First-principles data

HgSiS [Pmn2_1]
functional: sX-LDA
cell volume per atom: 21.5 Å^3/atom

Bi2CaO6 [P-31m], +1% biaxial strain in the (0001) plane
functional: PBEsol
cell volume per atom: 14.8 Å^3/atom

Ag2KSbSe4 [I-42m]
functional: HISS
cell volume per atom: 29.4 Å^3/atom

Sc3SnC [Pm-3m]
functional: PBEsol
cell volume per atom: 18.0 Å^3/atom

Cu2Ca2AsSb [P-6m2], +2.4% biaxial strain in the (10-10) plane
functional: r²SCAN+SOC
cell volume per atom: 22.4 Å^3/atom

NaO3 (sodium ozonide) [P2_1], -0.5% uniaxial strain along [001]
functional: vdW-DF-C09
cell volume per atom: 13.1 Å^3/atom
experiment: unstrained NaO3 (Imm2): volume = 13.33 Å³/atom (diffraction)

Sb2Se2Te [R-3m], -3% uniaxial strain along [0001]
functional: rev-vdW-DF2
cell volume per atom: 28.5 Å^3/atom
experiment: unstrained Sb2Se2Te (R3m): volume = 28.79 Å³/atom (diffraction)

Pd5Fe [P-62m]
functional: N12
cell volume per atom: 14.4 Å^3/atom